Computed values

We ran vdW-DF-cx on hexagonal cadmium telluride (at a pressure of 1.5 GPa) and found that its atomic volume is 33 Å³/atom. Experimentally, CdTe (F-43m) at ambient pressure has a volume of 34.01 Å³/atom (diffraction). We ran DFT (PBEsol) on monoclinic Ge2Sb2Se2Te3 in Cm, No. 8 and found that its formation enthalpy is -0.1 eV per atom. When cubic tungsten ditelluride in Pa-3, No. 205 is calculated with DFT-LDA (remark: doubtful: it includes the strain energy of another functional's geometry), the formation enthalpy is 0.5 eV per atom. When WTe2 (Pmn21) is measured, the formation enthalpy is -38 kJ/mol (single crystal, 298.15 K, fluorine combustion calorimetry). When monoclinic zirconium silicate in P2/c, No. 13 is calculated with DFT (PBEsol), the mass density is 4.535 g/cm^3, the mean NN distance is 1.818 Å, the cell length a is 5.291 Å, the length of lattice vector b is 5.362 Å, the unit cell dimension c is 5.326 Å and the interaxial angle β in the conventional cell is 117.3 °. In the lab, ZrSiO4 (phase not stated) shows a density of 4.7 g/cm³. We ran DFT-LDA on trigonal MoReSe3Te in P3m1, No. 156 (remark: doubtful: it includes the strain energy of another functional's geometry) and found that its formation enthalpy is -0.3 eV per atom. When tetragonal CaHf2O6Sr in P4/mmm, No. 123 is calculated with DFT (PBE) (remark: doubtful: it includes the strain energy of another functional's geometry), the formation enthalpy is -3.3 eV per atom. We ran DFT (PBEsol) on tetragonal Al2InN4Sc in I-4, No. 82 (uniaxial strain ∥ [001]: +1.2%) and found that its lowest Γ-point phonon frequency excluding acoustic modes (imaginary reported as negative) is 183.1 1/cm, its average high-frequency dielectric constant is 6.027, its n_avg (long-wavelength limit, mean over directions) is 2.455 and its signed birefringence (nε − nω) is -0.051. When PbSiAs2 in R3m (-1.5% biaxial strain in the (0001) plane) is calculated with r2SCAN+D3(BJ), the calculated band gap Eg is 0.0 eV. When monoclinic S5Se3W4 in Cm, No. 8 (+3% isotropic strain within the (100) plane) is calculated with PBE+D3(BJ), the strain energy Es is 26.15 meV per atom and the mean biaxial stress (tension positive) is 7.375 GPa. We ran DFT (PBE) on orthorhombic AlCoTa in Cmmm, No. 65 (at a pressure of 1.5 GPa) and found that its calculated band gap Eg is 0.0 eV. We ran r2SCAN meta-GGA on rhombohedral Li2NbO6V in R-3, No. 148 (remark: doubtful) and found that its electron band mass is 0.61 m0. When LiGaTe2 in P4/mmm is calculated with DFT (PBEsol), the formation enthalpy is -0.3 eV per atom. When trigonal PtSeTe in P3m1, No. 156 (at a pressure of 1 GPa) is calculated with rVV10, the atomic volume is 24 Å³/atom. When cubic AsGa4P3 in P-43m, No. 215 (uniaxial strain ∥ [110]: +2.4%) is calculated with PBE+D4, the directional harmonic mean hole mass ⟨1/mh*⟩⁻¹ is 0.166 m0, the strain energy Es is 4.810 meV per atom and the tension-positive uniaxial stress is 3.019 GPa. We ran SevenNet-l3i5 (machine-learned potential) on trigonal C2GaV in P3m1, No. 156 (uniaxial strain ∥ [0001]: +3%) and found that its strain energy Es is 2.512 meV per atom and its tension-positive uniaxial stress is 2.505 GPa. We ran GW (G₀W₀@PBE) on cubic C7Ge in P-43m, No. 215 and found that its calculated band gap Eg is 3.5 eV.